compound; symmetry; functional; result; measured
BaTiO3; Amm2; PBEsol; volume per atom 12.8 Å³/atom; volume 12.87 Å³/atom (diffraction)
cubic Rh2Sr; Fd-3m, no. 227; PBEsol; electronic density of states near the Fermi level (within about 0.2 eV) 1.179 states/eV per atom; -
hexagonal Ag3Si2Y; P6/mmm, no. 191; PBE; volume per atom 19.0 Å³/atom; -
rhombohedral FeO3Sc; R3c, no. 161; WC; magnetization M 0.50 μB/atom; -